r²SCAN run on tetragonal BeNa2SnSe4 [I-42m] finished: formation energy per atom = -0.9 eV per atom
HSE run on tetragonal V2MoPd [P4/mmm] finished: calculated bandgap energy = 0.0 eV
r²SCAN run on α-WO3 [P4/nmm], point defect Ir_W, 1-in-8 replacement (remark: doubtful: the moment doesn't fit the electron count, so bands are partly filled on this k-mesh) finished: calculated largest E_g near the Fermi energy = 0.429 eV, calculated ε(lowest unoccupied) − ε(highest occupied) = 0.000 eV [experimental value: undoped WO3 (P21/c): band gap = 2.76 eV]
GGA-PBEsol run on tetragonal Co8Au [I4/mmm] (remark: without LO-TO splitting) finished: top zone-centre optical mode = 294 cm⁻¹
GGA-PBEsol run on AlSnS2 [I4/mcm], (100) surface, 15.6 Å film finished: DOS within ~0.2 eV of E_F = 0.253 states/eV per atom
PBEsol0 run on delafossite AgInO2, point defect Fe_In, Fe doping level: 14.3% (remark: doubtful) finished: calculated largest E_g near the Fermi energy = 2.328 eV [experimental value: undoped AgInO2 (R-3m): band gap = 2.0 eV]
r2SCAN+rVV10 run on monoclinic CrPS4 [C2/m] finished: lattice parameter a = 10.86 angstrom, b lattice parameter = 7.265 angstrom, lattice parameter c = 6.138 angstrom, D_calc = 2.898 g/cc, avg. NN distance r_NN = 2.100 angstrom, lattice angle β of the conventional cell = 92.06 ° [experimental value: a = 10.857, b = 7.248, c = 6.142 Å (powder X-ray diffraction, on the paper's own axes); CrPS4 (C2): density = 2.88 g/cm³ (directly measured density)]
HSE run on monoclinic NaBiZr2O6 [C2/m], point defect V_O^× (3-fold site), 30-atom supercell finished: calculated largest E_g near the Fermi energy = 2.452 eV, calculated ε(lowest unoccupied) − ε(highest occupied) = 2.452 eV
GGA-PBEsol run on orthorhombic YRuSn2(001) surface [Cmcm], thickness t = 14.7 Å finished: calculated bandgap energy = 0.0 eV
r²SCAN run on tetragonal MnIrPtGa [I-4m2], point defect V_Ga^×, 32-atom supercell finished: DOS within ~0.4 eV of E_F = 0.352 states/eV per atom, net magnetic moment of the simulation cell (spin only) = 0.030 μB, maximum local spin moment = 3.969 μB
HSE12s run on Ba2MgAu3Zn4 [P-4m2], neutral Au vacancy (4-fold site), 30-atom cell finished: DOS within ~0.4 eV of E_F = 0.494 states/eV per atom
GGA-PBEsol run on orthorhombic Zr2Al [Cmcm] finished: B_0 = 110 GPa
r2SCAN+rVV10 run on cubic NbIrCo4 [F-43m], point defect V_Nb^×, 24-atom supercell, elemental reference states (remark: doubtful: it includes the strain energy of another functional's geometry) finished: defect formation energy = 4.1 eV
LDA run on hexagonal NbPtGe(11-20) surface [P-6m2], thickness t = 12.9 Å (remark: doubtful: it includes the strain energy of another functional's geometry) finished: specific surface energy = 1.9 J m⁻²
HSE run on monoclinic Ti2TaSiGe5 [C2] finished: DOS within ~0.4 eV of E_F = 0.260 states/eV per atom, excess enthalpy over a mechanical mixture of C222 Ti2TaGe6 and C222 Ti2TaSi6 = 7.542 meV/atom
HSE run on Pt3Sb2 [Ibam] finished: calculated bandgap energy = 0.0 eV
GGA-PBEsol run on tetragonal WPt4(110) surface [I4/m], thickness t = 4.4 Å finished: work function = 5.4 eV
LDA run on orthorhombic Mg14YSn [Amm2], point defect Ag_Mg (site 4 of 7), 1-in-42 replacement (remark: doubtful: it includes the strain energy of another functional's geometry) finished: ΔE_sub = -0.4 eV
HSE run on Ti3InN [R-3m], Cd substituting for Ti, 1 in 21 finished: calculated ε(lowest unoccupied) − ε(highest occupied) = 0.000 eV
SCAN+rVV10 run on monoclinic ordered Hf2Al0.5Ga0.5N [P2/m] (remark: doubtful: it includes the strain energy of another functional's geometry) finished: excess enthalpy over a mechanical mixture of R-3m Hf2GaN and R-3m Hf2AlN = 0.420 meV/atom
SevenNet-l3i5+D3(BJ) (machine-learned potential) run on orthorhombic HgSe [Pnma] (remark: doubtful: it relaxed to a cell whose proportions differ from the given one's by over 8%) finished: volume per atom = 27 Å^3/atom [experimental value: HgSe (F-43m): volume = 27.98 Å³/atom (diffraction)]
GGA-PBEsol run on orthorhombic Fe3Co4NiB4 [Cmm2], point defect Ni_Fe^× (next to 4 B, 8 Co, 2 Fe and 1 Ni), 36-atom supercell, elemental reference states finished: defect formation energy = 0.0 eV
r²SCAN run on Ge3SeTe2 [P3m1], (11-20) surface, 10.2 Å film finished: calculated min. direct gap = 1.046 eV
r2SCANh run on triclinic BaCuBiTe3 [P-1], point defect Ti_Bi, 1-in-6 replacement finished: calculated largest E_g near the Fermi energy = 1.308 eV, calculated ε(lowest unoccupied) − ε(highest occupied) = 1.308 eV, net magnetic moment of the simulation cell (spin only) = 1 μB, maximum local spin moment = 0.950 μB
HSE12s run on orthorhombic Ca2Pt2Ge(100) surface [Fdd2], thickness t = 9.7 Å (remark: doubtful: it includes the strain energy of another functional's geometry) finished: specific surface energy = 1.2 J m⁻²
optB86b-vdW run on Nb5Si3 [P63/mcm], Rh substituting for Nb (8-fold site), 1 in 20 finished: DOS within ~0.4 eV of E_F = 0.736 states/eV per atom
r²SCAN run on tetragonal WCoPt2(100) surface [I4/mmm], thickness t = 3.8 Å finished: DOS within ~0.2 eV of E_F = 0.589 states/eV per atom, degree of spin polarisation around E_F = -9.20 %, maximum local spin moment = 1.996 μB
SCAN+rVV10 run on tetragonal LaRu2Si2N [I4/mmm] finished: DOS within ~0.4 eV of E_F = 0.325 states/eV per atom
r2SCAN+D3(BJ) run on orthorhombic ordered BaIn0.5Ga1.5 [Fmmm], point defect In_Ga^× (site 1 of 2), 24-atom supercell, elemental reference states finished: defect formation energy = 0.1 eV
PET-OMat-S (machine-learned potential) run on hexagonal Mg2Co3Ga [P63/mmc] finished: G_VRH = 46.07 GPa, E_VRH = 121.3 GPa, single-crystal elastic constant C11 = 176.8 GPa, single-crystal elastic constant C12 = 95.88 GPa, single-crystal elastic constant C13 = 67.21 GPa, single-crystal elastic constant C33 = 177.5 GPa
HSE run on orthorhombic ordered Ba0.5Ca0.5HfO3 [Imm2] finished: calculated largest E_g near the Fermi energy = 5.697 eV, calculated ε(lowest unoccupied) − ε(highest occupied) = 5.697 eV
GGA-PBEsol run on orthorhombic ordered In0.4Al0.6Sb [Imm2] finished: lowest optical-branch frequency at the BZ center (negative for an imaginary mode) = 36.00 cm⁻¹